DFT results

The neutral Al vacancy (V_Al) in rhombohedral CdInAlO4 in R3m, No. 160 (simulation box of 28 atoms) was studied in DFT (PBE), where its mean outward relaxation of the nearest neighbours around the defect equals 0.211 Å and its largest host-atom relaxation distance equals 0.253 Å.
Neutral H in an interstitial position (H_i) in orthorhombic Zr3TiN4 in Pmmm, No. 47 (simulation box of 32 atoms) was studied in DFT (PBE), where its largest host-atom relaxation distance equals 0.141 Å.
Within WC, a (001)-oriented rutile magnesium difluoride surface (4.6 Å thick film) is found to have an electron affinity of 1.8 eV.
Within SevenNet-0 (machine-learned potential), a (001)-oriented monoclinic HfTiSi4 surface in P2/c, No. 13 (9.1 Å thick film) is found to have a surface energy per unit area of 1.3 J m⁻².
monoclinic MgCd5SSe2Te3 in Cm, No. 8 was studied in HSE06@PBE, where its computed electronic band gap equals 1.2 eV.
monoclinic PtPdNi2Ge4 in Pm, No. 6 was studied in PET-OMat-S (machine-learned potential), where its incompressibility equals 131 GPa.
A nanosheet of monoclinic SnGeSb4Te8 in C2/m, No. 12 (number of layers: 1) was studied in DFT-LDA, where its electron affinity equals 4.4 eV.
monoclinic Mo3Ni2 in C2/m, No. 12 was studied in PET-OMat-S (machine-learned potential), where its formation energy equals 0.0 eV/atom.
The neutral Y vacancy (V_Y) in hexagonal YSeH in P-6m2, No. 187 (simulation box of 24 atoms) was studied in HSE06 hybrid DFT, where its computed maximum gap around the Fermi energy equals 2.048 eV and its computed energy separation between the highest filled and lowest empty states equals 0.000 eV.
monoclinic TlAg3Se2 in C2/m, No. 12 was studied in r2SCAN meta-GGA, where its mean nearest-neighbour (NN) distance of thallium for a coordination number of 18 equals 3.829 Å.
Within optB88-vdW, Ga replacing Ge (Ga_Ge) in tetragonal WGeSi in I4mm, No. 107 (1 out of 9) is found to have a N(E) within ~0.4 eV of EF of 0.224 states/eV per atom.
Within PET-OMat-S (machine-learned potential), hcp palladium in P63/mmc, No. 194 is found to have a V/N of 15 A^3/atom. In the lab, Pd (Fm-3m) shows a volume of 14.71 Å³/atom (diffraction).
The neutral O vacancy (V_O) (site 5 of 6) in trigonal MgCd3Zn2O6 in P3m1, No. 156 (simulation box of 36 atoms) was studied in r2SCAN meta-GGA, where its mean outward relaxation of the nearest neighbours around the defect equals -0.296 Å and its largest host-atom relaxation distance equals 0.311 Å.
Within RPBE+D3, trigonal Ga2SeS in P3m1, No. 156 is found to have a computed smallest direct gap of 1.247 eV.
Within PBE+D3(BJ), neutral antisite Mg on the Cd sublattice (Mg_Cd) in cubic Mg3CdO4 in Pm-3m, No. 221 (simulation box of 32 atoms) is found to have a computed maximum gap around the Fermi energy of 1.388 eV and a computed energy separation between the highest filled and lowest empty states of 1.388 eV.
Within CHGNet 0.3.0 (machine-learned potential), a (010)-oriented orthorhombic WMo surface in Cmmm, No. 65 (8.9 Å thick film) is found to have a surface energy per unit area of 2.1 J m⁻².
Within CHGNet 0.3.0 (machine-learned potential), a (100)-oriented monoclinic W2MoSi6 surface in C2/m, No. 12 (15.7 Å thick film) is found to have a surface energy per unit area of 0.6 J m⁻².
a (100)-oriented orthorhombic Ga4AlP5 surface in Imm2, No. 44 (3.9 Å thick film) was studied in r2SCAN meta-GGA, where its surface energy per unit area equals 0.7 J m⁻².
Within PET-OMAD-S (machine-learned potential), a nanosheet of TaMoTe4 is found to have a formation energy of -0.3 eV/atom.
Within DFT (PBEsol), Ta replacing Zr (Ta_Zr) (4-fold site) in tetragonal Zr3GeO8 in I-42m, No. 121 (1 out of 6) is found to have a computed maximum gap around the Fermi energy of 3.586 eV and a computed energy separation between the highest filled and lowest empty states of 0.000 eV.
Within vdW-DF-cx, a (110) film of YNbPd (about 9 Å thick, with Au for the outermost Pd) is found to have a work function Φ of 3.6 eV.
The (100) surface of GaAlP2 in P-4m2 (17.3 Å film) was studied in HSE06@PBE, where its ionisation energy equals 6.0 eV.
The neutral O vacancy (V_O) (site 3 of 4) in monoclinic NbTi3O8 in P2/m, No. 10 (simulation box of 24 atoms) was studied in DFT-LDA (remark: doubtful), where its N(E) within ~0.4 eV of EF equals 0.266 states/eV per atom.
Within HSE06@PBE, a nanosheet of orthorhombic tin(II) oxide in Pmn21, No. 31 (number of layers: 1) is found to have an ionisation energy of 6.0 eV. As measured, SnO (P4/nmm) has an ionisation energy of 4.65 eV (film, p-type, measured in air, photoelectron spectroscopy in air).
A neutral Te vacancy (next to 3 Ge and 3 Sc) in Sc2Ge2Te5 in P-3m1 (36-atom cell, from the pure elements) was studied in rev-vdW-DF2, where its ΔEf equals 2.5 eV.
a (11-20)-oriented trigonal HgZnO2 surface in P3m1, No. 156 (5.0 Å thick film) was studied in DFT (PBEsol), where its surface energy per unit area equals 0.4 J m⁻².
Within WC, Ge replacing Sb (Ge_Sb) in orthorhombic Li2AgSb in Cmcm, No. 63 (1 out of 8) (remark: doubtful) is found to have a net spin magnetic moment per cell of 0.498 μ_B and a maximum site-projected spin moment of 0.137 μ_B.
A neutral Te-on-S antisite (site 1 of 3) in a sheet of Hf2Te3S3 (under +1% of biaxial strain in its plane, 32-atom cell) was studied in r2SCAN meta-GGA, where its computed energy separation between the highest filled and lowest empty states equals 0.000 eV.
KNaPt4Se3S3 in Cm was studied in DFT (PBE), where its mass density equals 6.722 g cm⁻³, its mean nearest-neighbour (NN) spacing equals 2.516 Å, its lattice parameter a equals 12.71 Å, its b lattice parameter equals 7.322 Å, its lattice constant c equals 7.605 Å and its conventional-cell β equals 124.9 degrees.
a (001)-oriented β-TaNO surface in P21/c, No. 14 (7.6 Å thick film) was studied in vdW-DF-cx, where its computed smallest direct gap equals 1.819 eV. Measurements on bulk TaNO (P21/c) find a smallest direct gap of 2.67 eV (powder, optical).
Ga substituting for Si in beta-cristobalite SiO2 in I-42d (under +1% of biaxial strain in the (001) plane, 1 in 8) was studied in PBEsol+D3, where its net spin magnetic moment per cell equals 1 μ_B and its maximum site-projected spin moment equals 0.146 μ_B.
monoclinic PdIrCo3 in P2/m, No. 10 was studied in SevenNet-0 (machine-learned potential), where its V/N equals 13 A^3/atom.